DFT results

manganese thiophosphate (space group C2/m) by r²SCAN (remark: doubtful: it includes the strain energy of another functional's geometry) => formation energy from the elements -0.69 eV per atom
SrMn4O9 (space group Pmmn) by PBE+U => formation energy from the elements -1.98 eV per atom
LaYF6 (space group P2/m) by SCAN => formation energy from the elements -4.43 eV per atom
K2BaGeO4 (space group I-4) by SevenNet-0 (machine-learned potential) => formation energy from the elements -2.00 eV per atom
Zn2Ge3Pb3O8 (space group P4mm) by rev-vdW-DF2 => formation energy from the elements -1.17 eV per atom
TaReB4 (space group P-6m2) by DFT-LDA => formation energy from the elements -0.40 eV per atom
Y3ScIn4Al4N12 (space group P3m1) by GGA-PBE (remark: doubtful: it includes the strain energy of another functional's geometry) => formation energy from the elements -0.72 eV per atom
Sc4N3F3 (space group C2) by GGA-PBEsol => formation energy from the elements -2.55 eV per atom
C49 zirconium disilicide by vdW-DF => formation energy from the elements -0.51 eV per atom [measured: formation enthalpy = -159.41 kJ/mol (298 K)]
BaFe2Se3 (space group Cmcm) by AM05 (remark: doubtful: it includes the strain energy of another functional's geometry) => formation energy from the elements -0.78 eV per atom
CoPt2Ni3Si6 (space group P4mm) by optB88-vdW => formation energy from the elements -0.38 eV per atom
WNbAlN3 (space group P-62m) by PET-OMAD-S (machine-learned potential) => formation energy from the elements -0.88 eV per atom
M'-yttrium orthotantalate (space group P2/c) by r²SCAN (remark: doubtful: it includes the strain energy of another functional's geometry) => formation energy from the elements -3.60 eV per atom [measured: formation enthalpy = -2067 kJ/mol (M' monoclinic, powder, 298 K, oxide melt solution calorimetry with literature oxide enthalpies)]
ScInAl2N4 (space group P4/mmm) by r²SCAN => formation energy from the elements -1.00 eV per atom
Ta3VO10 (space group Pm) by WC (remark: doubtful: it includes the strain energy of another functional's geometry) => formation energy from the elements -2.65 eV per atom
MnFePt6 (space group P4/mmm) by SCAN (remark: doubtful: it includes the strain energy of another functional's geometry) => formation energy from the elements -0.49 eV per atom
CaCo2PAs (space group I4mm) by TPSS (remark: doubtful: it includes the strain energy of another functional's geometry) => formation energy from the elements -0.70 eV per atom
Ti2V2Pt4Al7 (space group I4/mmm) by GGA-PBE => formation energy from the elements -0.56 eV per atom
high-temperature lanthanum orthoborate by MACE-MPA-0 (machine-learned potential) => formation energy from the elements -3.27 eV per atom
NiGa2S2Se2 (space group C2) by GGA-PBEsol => formation energy from the elements -0.45 eV per atom
Pb3Ti2ZrO9 (space group P4/mmm) by GGA-PBEsol => formation energy from the elements -2.43 eV per atom
ordered AuAg2Cl2.5Br0.5 (space group P3m1) by GGA-PBE => formation energy from the elements -0.28 eV per atom
ordered Ge0.5Sn2.5N4 (space group I-4) by r²SCAN (remark: doubtful: it includes the strain energy of another functional's geometry) => formation energy from the elements 0.20 eV per atom
WHfS4 (space group P-6m2) by SevenNet-l3i5 (machine-learned potential) (remark: doubtful: it includes the strain energy of another functional's geometry) => formation energy from the elements -1.04 eV per atom
ErFe2SiC (space group Cmcm) by GGA-PBE => formation energy from the elements -0.55 eV per atom
TaVSe5 (space group Pmc21) by DFT-LDA (remark: doubtful: it includes the strain energy of another functional's geometry) => formation energy from the elements -0.32 eV per atom
HfZr5N6 (space group P-6m2) by MACE-MPA-0 (machine-learned potential) => formation energy from the elements -1.71 eV per atom
GaInNSb (space group R3m) by DFT-LDA (remark: doubtful: it includes the strain energy of another functional's geometry) => formation energy from the elements -0.19 eV per atom
antiperovskite Mn3GaC by r²SCAN (remark: doubtful: it includes the strain energy of another functional's geometry) => formation energy from the elements -0.10 eV per atom
FePt4Ni3 (space group P4mm) by DFT-LDA (remark: doubtful: it includes the strain energy of another functional's geometry) => formation energy from the elements -0.07 eV per atom
Cd2HgS3 (space group P3m1) by GGA-PBE (remark: doubtful: it includes the strain energy of another functional's geometry) => formation energy from the elements -0.45 eV per atom
CdZnSeTe (space group P3m1) by GGA-PBEsol => formation energy from the elements -0.42 eV per atom